{"compound": "Nb3Co4Ge4", "space_group": "Immm", "method": "DFT (r2SCAN)", "atomic volume [Å^3/atom]": 14}
{"compound": "HfMoW2Si4", "space_group": "Pmmm", "method": "r2SCAN+SOC", "atomic volume [Å^3/atom]": 15}
{"compound": "MnGeSe4", "space_group": "C2/m", "system": "non-spin-polarized", "method": "r2SCAN+rVV10", "atomic volume [Å^3/atom]": 20}
{"compound": "rhombohedral potassium metaniobate", "lab value": "KNbO3 (P4mm): volume 12.98 Å³/atom (diffraction)", "method": "hybrid DFT (HSE06)", "atomic volume [Å^3/atom]": 13}
{"compound": "Hf2RhZn3", "space_group": "P4mm", "method": "PET-MAD-S 1.6 (machine-learned potential)", "atomic volume [Å^3/atom]": 16}
{"compound": "V2MoSi5C8", "space_group": "R3m", "method": "PET-OMAD-S (machine-learned potential)", "atomic volume [Å^3/atom]": 11}
{"compound": "TaMo3S5Te3", "space_group": "P3m1", "method": "r2SCAN+D3(BJ)", "atomic volume [Å^3/atom]": 21}
{"compound": "Au2NiIn", "space_group": "I4/mmm", "method": "hybrid DFT (HSE06)", "atomic volume [Å^3/atom]": 16}
{"compound": "PtVMoS6", "space_group": "Cm", "system": "at 4 GPa", "method": "r2SCAN+rVV10", "atomic volume [Å^3/atom]": 17}
{"compound": "1T-silicon ditelluride", "system": "+2.4% uniaxial strain parallel to [1-100]", "method": "r2SCAN+D4", "atomic volume [Å^3/atom]": 28}
{"compound": "AgCu2GaS4", "space_group": "Pmn2_1", "system": "-3% uniaxial strain parallel to [001]", "method": "DFT (PBEsol)", "atomic volume [Å^3/atom]": 19}
{"compound": "Li2S", "space_group": "P63/mmc", "lab value": "Li2S (Fm-3m): volume 15.62 Å³/atom (diffraction)", "method": "PBEsol+D3(BJ)", "atomic volume [Å^3/atom]": 15}